Computed values

- NiCo2Ga3 (space group No. 123): hybrid DFT (HSE06) average volume per atom 11.6 Å3/atom
- Sc2SnSeS3 (space group No. 8): DFT (PBEsol) average volume per atom 23.7 Å3/atom
- Ru2Co2Ni (space group No. 10), (001) biaxial strain, ε = -2%: CHGNet 0.3.0 (machine-learned potential) average volume per atom 12.1 Å3/atom
- CuSiSO2 (space group No. 26): rVV10 average volume per atom 14.8 Å3/atom
- Ti3RhMnCo (space group I4/mmm): hybrid DFT (HSE06) (remark: doubtful) average volume per atom 13.7 Å3/atom
- TiWS2Te2 (space group P-6m2): optB88-vdW average volume per atom 22.4 Å3/atom
- BaY2O4 (space group No. 227), (110) biaxial strain, ε = +0.75%: DFT (PBEsol) average volume per atom 17.4 Å3/atom
- Hf2ZrSeTe5 (space group No. 156), pressurized to 6 GPa: optB88-vdW average volume per atom 26.7 Å3/atom
- Ni2AuIn (space group No. 123): DFT-LDA average volume per atom 13.8 Å3/atom
- Sr3PdAs4 (space group No. 71), (001) biaxial strain, ε = +2.4%: HSE12s average volume per atom 28.1 Å3/atom
- ScPtP (space group P-6m2): r2SCAN+SOC average volume per atom 16.9 Å3/atom
- MgHgTe2 (space group Pmn21), at 4 GPa: hybrid DFT (HSE06) (remark: doubtful: two programs disagree under PBEsol) average volume per atom 31.7 Å3/atom
- L12 TiPt3 (space group Pm-3m), -1% uniaxial strain along [111]: PET-OMat-S (machine-learned potential) average volume per atom 15.3 Å3/atom [measured: unstrained TiPt3 (Pm-3m): volume = 14.80 Å³/atom (diffraction)]
- SnGe3 (space group No. 8): DFT-LDA average volume per atom 24.6 Å3/atom
- Rh3Pt (space group No. 65): DFT (PBEsol) average volume per atom 13.9 Å3/atom
- MgPdAgIn (space group F-43m): MS-B86bl average volume per atom 17.6 Å3/atom